In experiments on K (phase not stated), the work function is 2.26 eV (average over faces, photoelectric). We ran r2SCAN on the (10-10) surface of dhcp K in P63/mmc (16.3 Å film) and found that its WF is 2.4 eV. When FeB-type HfSi(100) (6.9 Å thick film) is calculated with PBEsol, the near-Fermi-level density of states (DOS, window half-width ≈ 0.2 eV) is 0.453 states/eV per atom. In experiments on BaTiO3 (P4mm), the refractive index is 2.49 (at 514 nm). In experiments on BaTiO3 (phase not stated), the size of the birefringence is 0.056 (single crystal, at 546 nm, flux-grown, ferroelectric phase). In experiments on BaTiO3 (tetragonal perovskite, P4mm), the electronic permittivity is 5.3 (single crystal, ellipsometry). We ran LDA on rhombohedral BaTiO3 in R3m and found that its relative permittivity ε_r (electronic contribution, averaged over directions) is 6.296, its orientationally averaged refractive index in the long-wavelength limit is 2.509 and its double refraction (n_e − n_o) is -0.062. When the (010) surface of Ta3Nb in Cmmm (7.1 Å film) is calculated with PBE, the surface energy σ is 2.3 J/m².